DFT results

When InP (P63mc) is measured, the hole mass is 0.25 m_e (nanostructure, in the basal plane, magneto-photoluminescence up to 29 T). At the optB86b-vdW level, wurtzite InP (space group P63mc) (+0.75% shear strain between [0001] and [1-100]) shows a harmonic mean of the directional hole effective masses of 0.141 mₑ.